Simulation summary

Ag2Cs3KSb2 (No. 6) by HSE06 => calculated density 4.513 g/cm³, mean nearest-neighbour (NN) spacing 3.272 angstrom, a-axis length 6.900 angstrom, cell length b 6.720 angstrom, c 7.420 angstrom, angle β between the conventional lattice vectors a and c 106.4 °
FeRuSc2 (No. 123) by PBEsol => calculated density 6.623 g/cm³, mean nearest-neighbour (NN) spacing 2.719 angstrom, mean bond length at the Fe site for 8-fold coordination 2.719 angstrom, mean bond length at the Ru site for 8-fold coordination 2.719 angstrom
IrLa4Zn3 (No. 123) by r2SCAN => calculated density 7.705 g/cm³, mean nearest-neighbour (NN) spacing 3.185 angstrom, a-axis length 5.225 angstrom, c 7.452 angstrom, mean bond length between the La site and its 14 nearest neighbours 3.422 angstrom
Hg3MgS4 (P-43m) by r2SCAN => calculated density 6.229 g/cm³, mean nearest-neighbour (NN) spacing 2.497 angstrom, a-axis length 5.859 angstrom, mean bond length between the Mg site and its 4 nearest neighbours 2.457 angstrom
BaInLiPd (No. 160) by r2SCAN => calculated density 5.486 g/cm³, mean nearest-neighbour (NN) spacing 2.859 angstrom, a-axis length 4.661 angstrom, c 17.64 angstrom, mean bond length between the Li site and its 6 nearest neighbours 2.744 angstrom
InMg2Zr (No. 123) by r2SCAN => calculated density 4.935 g/cm³, mean nearest-neighbour (NN) spacing 3.078 angstrom, a-axis length 4.353 angstrom, c 4.521 angstrom, mean bond length between the Zr site and its 12 nearest neighbours 3.118 angstrom
B2 ScZn by PBEsol => calculated density 5.093 g/cm³, mean nearest-neighbour (NN) spacing 2.859 angstrom, a-axis length 3.301 angstrom, mean bond length between the Sc site and its 8 nearest neighbours 2.859 angstrom [experiment: a = 3.35 Å (diffraction)]
Au2Se (P-3m1) by r2SCAN => calculated density 13.03 g/cm³, mean nearest-neighbour (NN) spacing 2.713 angstrom, a-axis length 3.800 angstrom, c 4.819 angstrom, mean bond length between the Au site and its 6 nearest neighbours 2.722 angstrom
AgGaS2 (R-3m) by r2SCAN => calculated density 4.920 g/cm³, mean nearest-neighbour (NN) spacing 2.378 angstrom, a-axis length 3.586 angstrom, c 21.97 angstrom, shortest interatomic distance involving Ag 2.354 angstrom [experiment: AgGaS2 (I-42d): density = 4.58 g/cm³]
CaO16W4Zn3 (No. 3) by r2SCAN => calculated density 7.414 g/cm³, mean nearest-neighbour (NN) spacing 1.875 angstrom, a-axis length 6.833 angstrom, cell length b 5.775 angstrom, c 6.973 angstrom, angle β between the conventional lattice vectors a and c 92.14 °
Ag3P2Pt3Y2 (No. 42) by r2SCAN => calculated density 10.32 g/cm³, mean nearest-neighbour (NN) spacing 2.533 angstrom, a-axis length 7.769 angstrom, cell length b 8.296 angstrom, c 11.46 angstrom, average nearest-neighbor distance for platinum atoms 2.391 angstrom
Ni4Ga3Ge (P4/mmm) by PBEsol => calculated density 8.926 g/cm³, mean nearest-neighbour (NN) spacing 2.492 angstrom, a-axis length 2.889 angstrom, c 11.52 angstrom, average first-shell bond length around the Ni site 2.605 angstrom
AsSiSrZn2 (No. 107) by r2SCAN => calculated density 5.258 g/cm³, mean nearest-neighbour (NN) spacing 2.663 angstrom, a-axis length 4.219 angstrom, c 11.40 angstrom, mean bond length between the Zn site and its 4 nearest neighbours 2.577 angstrom
As3H4PRa4 (No. 160) by r2SCAN => calculated density 5.662 g/cm³, mean nearest-neighbour (NN) spacing 2.008 angstrom, a-axis length 10.33 angstrom, c 11.09 angstrom, average nearest-neighbor distance for arsenic atoms 1.541 angstrom, average nearest-neighbor distance for phosphorus atoms 1.442 angstrom
Be5HgS3Se3 (No. 156) by HSE06 => calculated density 4.614 g/cm³, mean nearest-neighbour (NN) spacing 2.188 angstrom, a-axis length 3.637 angstrom, c 18.18 angstrom, mean bond length between the Be site and its 4 nearest neighbours 2.203 angstrom
BaO3Pd (No. 186) by PBEsol => calculated density 6.555 g/cm³, mean nearest-neighbour (NN) spacing 2.146 angstrom, a-axis length 5.651 angstrom, c 5.345 angstrom, mean bond length at the Pd site for 6-fold coordination 2.008 angstrom